Q: What does r²SCAN give for the Zr-Zn compound Zr2Zn (I4/mmm)?
A: The atomic volume is 20.4 Å^3/atom.

Task: estimate the vdW-DF3-opt1 result for the Zn-In compound Zn2In (Cmcm).
Answer: atomic volume 18.3 Å^3/atom

Q: What does r²SCAN give for the Cr-Ni compound CrNi2 (P63/mmc) (remark: doubtful)?
A: The atomic volume is 10.8 Å^3/atom.

Task: estimate the non-SCC DFTB (tight binding) result for silica (SiO2) (P21) (at 4 GPa).
Answer: atomic volume 11.8 Å^3/atom
In experiments on SiO2 (P3121) at ambient pressure, the volume is 12.56 Å³/atom (diffraction).

Q: What does MACE-MPA-0 (machine-learned potential) give for SnHgS2 (P3m1) (remark: doubtful: it relaxed to a cell whose proportions differ from the given one's by over 8%)?
A: The atomic volume is 35.5 Å^3/atom.

Task: estimate the r²SCAN result for the Hf-Rh-Ni-Zn compound HfRhNiZn (I-4m2).
Answer: atomic volume 14.4 Å^3/atom

Q: What does PET-OMat-S (machine-learned potential) give for iron(II) sulfide (FeS) (P63/mmc)?
A: The atomic volume is 12.2 Å^3/atom.
Experimentally, FeS (P-62c) has a volume of 15.09 Å³/atom (diffraction).

Task: estimate the r²SCAN result for SnSi3 (Fmm2).
Answer: atomic volume 24.7 Å^3/atom

Task: estimate the r²SCAN result for the Ti-Ru-Pd compound Ti4RuPd (P4/mmm).
Answer: atomic volume 15.5 Å^3/atom

Task: estimate the sX-LDA result for InAl3P3Sb (P3m1).
Answer: atomic volume 23.1 Å^3/atom

Task: estimate the r²SCAN result for YTiB4 (yttrium titanium boride) (Pmma) (SL with (m, n) = (2, 2)).
Answer: atomic volume 10.4 Å^3/atom

Task: estimate the WC result for CaMgPO4F (C2/c).
Answer: atomic volume 11.3 Å^3/atom

Task: estimate the PBEsol result for the Sr-Pt-In compound SrPt4In (F-43m).
Answer: atomic volume 18.5 Å^3/atom

Q: What does MACE-MPA-0 (machine-learned potential) give for PbGe5 (lead germanide) (Cm)?
A: The atomic volume is 26.1 Å^3/atom.

Task: estimate the PBEsol result for BaCaTe2 (R3m).
Answer: atomic volume 36.3 Å^3/atom

Task: estimate the PET-MAD-S 1.6 (machine-learned potential) result for Mo6ZnSi (molybdenum zinc silicide) (Pm-3).
Answer: atomic volume 14.8 Å^3/atom